At the PBE level, α-LiAlO2 (space group R-3m) (+1.6% uniaxial strain along [1-100]) shows a computed E_gap of 5.95 eV.

According to B3PW91, Cu2S (space group Pn-3m) has a computed E_gap of 2.81 eV. Experiment gives Cu2S (γ) a band gap of 1.26 eV (80 K, indirect, converted from CdS, transmission and reflection).

According to PET-OMat-S (machine-learned potential), SnSi5 (space group #119) has a bulk modulus B0 of 75 GPa.

At the r2SCAN+D3(BJ) level, Se (space group P3121) (remark: doubtful: it relaxed to a cell whose proportions differ from the given one's by over 8%) shows a min. optical phonon freq. at Γ (imag. as negative) of 107.8 cm^-1.

At the PET-OMat-S (machine-learned potential) level, Sn2Pb3Si3 (space group Cm) shows a formation enthalpy of 0.34 eV per atom.

According to PBE, V5PbGe6 (space group #156) (in the PbSi5Ge6 lattice) (remark: doubtful) has a computed E_gap of 0.00 eV.

At the revTPSS level, ordered Ta0.5Nb0.5N (space group #8) (+2.4% strain along [001], no Poisson relaxation) shows a density of states within about 0.4 eV of the Fermi energy of 0.130 states/eV per atom.

At the r2SCAN level, RuZrSr2O6 (space group #87) ((001) biaxial strain, ε = +4.5%) shows an a-axis length of 5.922 Å, a unit-cell parameter c of 7.921 Å, a D_calc of 5.542 g/cc, an average nearest-neighbor distance of 2.158 Å, a minimum first-shell distance around Ru of 1.925 Å and a longest Ru–neighbour distance in the first coordination sphere of 2.069 Å.

According to LDA, VBiN2F2 (space group #65) (strained +6.75% in shear between [001] and [100]) has a density of states within about 0.2 eV of the Fermi energy of 0.446 states/eV per atom, a spin polarization ratio near the Fermi energy of 41.73 %, a largest atomic spin magnetic moment of 0.953 μB, a strain energy Es of 14.89 meV/atom and a shear stress of 5.342 GPa.

According to LDA, boron phosphate (space group #1) (remark: doubtful: it includes the strain energy of another functional's geometry) has a total energy with respect to the P3121-ordered phase of 104.3 meV/atom.

According to GLLB-SC, In2CuLiSe4 (space group #82) ((001) biaxial strain, ε = -1.2%) has a computed smallest direct gap of 1.389 eV. Experiment gives unstrained In2CuLiSe4 (alloy, I-42d) a band gap of 1.5 eV.

According to PBEsol, ordered Ta0.25Nb0.75C (space group #44) has an average volume per atom of 11.3 Å³/atom.

At the r2SCAN level, CuAl2-type NiZr2 (+3% equibiaxial strain in (100), other strain components zero) shows an average nearest-neighbor distance of 2.747 Å, a minimum first-shell distance around Ni of 2.701 Å and a longest Ni–neighbour distance in the first coordination sphere of 2.825 Å.

At the r2SCAN+D3(BJ) level, ordered GaSe0.25S0.75 (space group #156) shows a computed smallest direct gap of 1.966 eV.

At the PBE0 level, Al5LiS8 (space group #216) shows a computed E_gap of 3.90 eV.

According to PBE, a sheet of WTe2 (+1% biaxial strain in its plane) has a computed smallest direct gap of 0.859 eV.